According to HSE06, La2PTe [Pmmn] has a volume of 30.6 Å³/atom.
According to MACE-MPA-0+D3(BJ) (machine-learned potential), GaAl4As4Sb [Cm, monoclinic] has a volume of 23.8 Å³/atom.
At the r2SCAN level, TaPt [P4/mmm] shows a volume of 16.1 Å³/atom.
According to HSE06, inverse perovskite Ba3PbO [Pm-3m, cubic] has a volume of 33.0 Å³/atom. Experiment gives it a volume of 32.54 Å³/atom (diffraction).
According to PET-OMat-S (machine-learned potential), HfVO4 [Pmc21, orthorhombic] has a volume of 18.6 Å³/atom.
According to PET-OMat-S (machine-learned potential), LaRuGe [P4/nmm, tetragonal] has a volume of 22.4 Å³/atom.
According to PBEsol, MgZn2Hg2S3Se2 [C2] has a volume of 23.5 Å³/atom.
At the r2SCAN level, AuAlS2 [P2/c, monoclinic] shows a volume of 18.8 Å³/atom.
At the SevenNet-0 (machine-learned potential) level, FeNi5Pt [Imm2, orthorhombic] shows a volume of 11.7 Å³/atom.
According to PBEsol, CdPbTa2O7 [Imma] has a volume of 13.3 Å³/atom.
At the PBEsol level, BaMgCu2 [P63/mmc, hexagonal] shows a volume of 23.9 Å³/atom.
According to r2SCAN, Rb3ClBr2 [P-3m1, trigonal] has a volume of 39.7 Å³/atom.